First-principles data

two-layer pseudowollastonite (calcium metasilicate), ε_biax = -1% in the (001) plane | r2SCAN meta-GGA | lowest Γ-point phonon frequency excluding acoustic modes (imaginary reported as negative): 84.16 cm⁻¹ | direction-averaged optical dielectric constant: 2.730 | orientationally averaged refractive index in the long-wavelength limit: 1.652; vs measured: unstrained CaSiO3 (pseudowollastonite, C2/c): refractive index 1.611 (at 589 nm)
Al2BP2As (space group P3m1), +0.5% biaxial strain in the (0001) plane | PET-MAD-S 1.6+D3(BJ) (machine-learned potential) | mean atomic volume: 18.2 Å³ per atom
3C-aluminum nitride, at 3 GPa | MEAM (force field) | mean atomic volume: 10.3 Å³ per atom; vs measured: AlN (P63mc) at ambient pressure: volume 10.43 Å³/atom (diffraction)
BiN₂F₅ (space group Immm) | HSE06+D3(BJ) | mean atomic volume: 18.3 Å³ per atom
inverse perovskite Sr₃SnO, [001] axis strained uniaxially by +0.8% | PBEsol+D3 | lowest Γ-point phonon frequency excluding acoustic modes (imaginary reported as negative): 86.86 cm⁻¹
Al₂B₂N₂SbAs (space group Cm), at the lattice parameters of Ga₂B₂N₂SbAs | DFT (PBEsol) (remark: without LO-TO splitting) | highest phonon wavenumber at q = 0 (without LO–TO splitting): 808 cm⁻¹
W₂Nb (space group Cmmm) | r2SCAN meta-GGA (remark: without LO-TO splitting) | highest phonon wavenumber at q = 0 (without LO–TO splitting): 259 cm⁻¹
NbVAl (space group Imma) | HSE06 hybrid DFT | density of states within about 0.4 eV of the Fermi energy: 0.590 states/eV per atom
wurtzite beryllium oxide | r2SCAN meta-GGA | lattice parameter along the a axis: 2.690 Å | c: 4.370 Å | crystallographic density Dx: 3.032 g cm⁻³ | mean NN distance: 1.643 Å; vs measured: a = 2.68, c = 4.36 Å (bromellite, single crystal, X-ray diffraction), density 3.02 g/cm³ (bromellite)
PbHg₂ZnTe₄ (space group R3m) | r2SCAN meta-GGA | E_f: -0.27 eV/atom
LiCaP (space group P6̄m2) | PET-OMat-S (machine-learned potential) | compression modulus: 46 GPa
MoCuAl₂ (space group P4/mmm) | HISS | C13: 105.9 GPa | C33: 278.0 GPa | C44: 109.2 GPa | maximum spin magnetic moment on a single atom: 0.696 μ_B | ν_VRH: 0.236 | polycrystalline longitudinal sound velocity: 6.863 km/s